First-principles data

compound  symmetry  theory  volume per atom [Å3/atom]  measured
rhombohedral AlH3  R-3c  DFT (LDA)  8  AlH3 (Pnnm): volume = 9.52 Å³/atom (293 K, diffraction)
rhombohedral MgZnSe2  R-3m  SG4  19  -
rhombohedral Bi4SSe3Te2  R3m  HSE06+D3(BJ)  28  -
hexagonal WH  P63/mmc  DFT (LDA)  9  -